Computed values

When orthorhombic ordered GaP₀.₄As₀.₆ [Imm2] (uniaxial [010] strain of +2%, laterally clamped) is calculated with GLLB-SC, the computed min. direct gap is 1.451 eV. In the lab, unstrained GaP0.4As0.6 (alloy, F-43m) shows a band gap of 1.91 eV (300 K).
When rhombohedral zinc metastannate [R32] is calculated with MACE-MPA-0 (machine-learned potential), the G_VRH is 49.77 GPa, the modulus of elasticity (Hill average) is 135.1 GPa, the single-crystal elastic constant C11 is 246.5 GPa, the single-crystal elastic constant C12 is 141.6 GPa, the single-crystal elastic constant C13 is 101.0 GPa and the single-crystal elastic constant C33 is 238.2 GPa.
We ran DFT (PBEsol) on 2H-zinc sulfide and found that its G_VRH is 32.40 GPa, its modulus of elasticity (Hill average) is 84.52 GPa, its single-crystal elastic constant C11 is 114.0 GPa, its single-crystal elastic constant C12 is 51.46 GPa and its single-crystal elastic constant C13 is 44.63 GPa. In experiments on it, the shear modulus is 33.3 GPa (single crystal), the Young's modulus is 87.3 GPa (single crystal), the C11 is 131.2 GPa, the C12 is 59 GPa (single crystal, ultrasonic) and the C13 is 50.9 GPa.
We ran revPBE+D3(BJ) on GaAlAs2 [Cm] and found that its computed band gap is 1.35 eV.
We ran Stillinger-Weber (force field) on orthorhombic ordered Cd₀.₅Zn₀.₅S₀.₅Se₀.₅ [Pmm2] (-1.6% isotropic strain within the (001) plane) and found that its strain-induced change in total energy is 4.154 meV atom⁻¹ and its ⟨σ_∥⟩ (tension positive) is -1.758 GPa.
We ran rev-vdW-DF2 on rhombohedral LiAuTaBr₆ [R3] (using the LiAuTaCl₆ cell parameters) and found that its DOS within ~0.2 eV of E_F is 0.600 states/eV per atom.
When orthorhombic copper cobalt tin selenide [Fmm2] (pressurized to 4.5 GPa) is calculated with DFT (PBEsol), the DOS within ~0.4 eV of E_F is 0.493 states/eV per atom and the largest on-site spin moment is 1.638 Bohr magnetons.
We ran DFT (PBE) on a two-dimensional (2D) nanosheet of PdPtSe₂S₂ (uniaxial strain ε_xx = +2.25%, x ∥ shortest lattice vector) and found that its electron affinity (EA) is 4.38 eV.